First-principles data

| compound | symmetry | experiment | theory | result |
|---|---|---|---|---|
| chalcopyrite AgAlS2 | I-42d | - | MACE-MPA-0 (machine-learned potential) | elastic constant C44 25.40 GPa; Poisson's ratio (Hill average) 0.360; longitudinal speed of sound in a polycrystal 4.686 km/s; transverse speed of sound in a polycrystal 2.189 km/s; elastic Debye temperature 262.8 K |
| AlNi<sub>2</sub>Hf<sub>2</sub>Sb | I-42d | - | GGA-PBEsol | elastic constant C44 79.90 GPa; Poisson's ratio (Hill average) 0.250; longitudinal speed of sound in a polycrystal 5.081 km/s; transverse speed of sound in a polycrystal 2.934 km/s; elastic Debye temperature 373.1 K |
| Os<sub>2</sub>SrO<sub>6</sub> | P-31m | - | GGA-PBEsol | elastic constant C44 38.64 GPa; Poisson's ratio (Hill average) 0.341; longitudinal speed of sound in a polycrystal 4.442 km/s; transverse speed of sound in a polycrystal 2.183 km/s; elastic Debye temperature 303.7 K |
| ordered Sn<sub>0.125</sub>Ge<sub>0.25</sub>Si<sub>0.625</sub> | P-42m | - | r²SCAN | elastic constant C44 70.03 GPa; Poisson's ratio (Hill average) 0.211; Vickers hardness (empirical estimate) 8.776 GPa; longitudinal speed of sound in a polycrystal 6.503 km/s; transverse speed of sound in a polycrystal 3.936 km/s; elastic Debye temperature 459.6 K |
| chalcopyrite InCuSe<sub>2</sub> | - | Poisson's ratio 0.35 (polycrystal, 295 K, from pulse-echo speeds of sound), longitudinal speed of sound 3.77 km/s (diamond-like, literature experiment), transverse speed of sound 1.982 km/s (polycrystal, 295 K, ultrasonic pulse-echo), Debye temperature 222 K | PET-OMat-S (machine-learned potential) | elastic constant C44 29.29 GPa; Poisson's ratio (Hill average) 0.332; longitudinal speed of sound in a polycrystal 3.836 km/s; transverse speed of sound in a polycrystal 1.926 km/s; elastic Debye temperature 218.9 K |
| GaCuTe<sub>2</sub> | P3m1 | GaCuTe2 (I-42d): longitudinal speed of sound 3.98 km/s (roughly, by ultrasonic pulses), transverse speed of sound 2.115 km/s (polycrystal, ultrasonic pulse-echo); GaCuTe2 (chalcopyrite, I-42d): Debye temperature 183 K | PET-OMat-S (machine-learned potential) | elastic constant C44 15.99 GPa; Poisson's ratio (Hill average) 0.321; longitudinal speed of sound in a polycrystal 3.482 km/s; transverse speed of sound in a polycrystal 1.790 km/s; elastic Debye temperature 195.5 K |
| Au<sub>3</sub>Co<sub>2</sub>Ti<sub>3</sub> | P-62m | - | PET-OMat-S (machine-learned potential) | elastic constant C44 50.86 GPa; Poisson's ratio (Hill average) 0.331; longitudinal speed of sound in a polycrystal 4.491 km/s; transverse speed of sound in a polycrystal 2.255 km/s; elastic Debye temperature 303.9 K |
| ZrY<sub>2</sub>Sb<sub>3</sub> | I4/mmm | - | MACE-MPA-0 (machine-learned potential) | elastic constant C44 25.12 GPa; Poisson's ratio (Hill average) 0.249; longitudinal speed of sound in a polycrystal 4.343 km/s; transverse speed of sound in a polycrystal 2.512 km/s; elastic Debye temperature 273.4 K |
| Sc<sub>2</sub>PBi | R-3m | - | PET-OMAD-S (machine-learned potential) | elastic constant C44 49.49 GPa; Poisson's ratio (Hill average) 0.343; longitudinal speed of sound in a polycrystal 4.253 km/s; transverse speed of sound in a polycrystal 2.079 km/s; elastic Debye temperature 249.2 K |
| Ir2NiO6 | P42/mnm | - | PET-OMat-S (machine-learned potential) | elastic constant C44 97.25 GPa; Poisson's ratio (Hill average) 0.312 |
| Sc<sub>2</sub>MgSe | R-3m | - | PET-OMat-S (machine-learned potential) | elastic constant C44 38.98 GPa; Poisson's ratio (Hill average) 0.251; longitudinal speed of sound in a polycrystal 5.166 km/s; transverse speed of sound in a polycrystal 2.978 km/s; elastic Debye temperature 344.9 K |
| AlNiCo | I4<sub>1</sub>md | - | MACE-MPA-0 (machine-learned potential) | elastic constant C44 100.2 GPa; Poisson's ratio (Hill average) 0.329 |
| InAg<sub>6</sub>Ba<sub>2</sub> | P-3m1 | - | GGA-PBEsol | elastic constant C44 23.65 GPa; highest zone-centre vibration of the computed cell 134.2 cm⁻¹; Poisson's ratio (Hill average) 0.393; longitudinal speed of sound in a polycrystal 2.981 km/s; transverse speed of sound in a polycrystal 1.253 km/s; elastic Debye temperature 146.7 K |
| ordered CoIn<sub>0.2</sub>Al<sub>0.8</sub> | P4/mmm | - | PET-OMat-S (machine-learned potential) | elastic constant C44 115.9 GPa; Poisson's ratio (Hill average) 0.264; longitudinal speed of sound in a polycrystal 6.389 km/s; transverse speed of sound in a polycrystal 3.617 km/s; elastic Debye temperature 518.4 K |
| GdCo9Si2 | I41/amd | - | PET-OMat-S (machine-learned potential) | elastic constant C44 72.73 GPa; Poisson's ratio (Hill average) 0.295 |
| Zn<sub>3</sub>BeS<sub>2</sub>Se<sub>2</sub> | R3m | - | SevenNet-0 (machine-learned potential) | elastic constant C44 25.63 GPa; Poisson's ratio (Hill average) 0.311; longitudinal speed of sound in a polycrystal 4.972 km/s; transverse speed of sound in a polycrystal 2.605 km/s; elastic Debye temperature 317.4 K |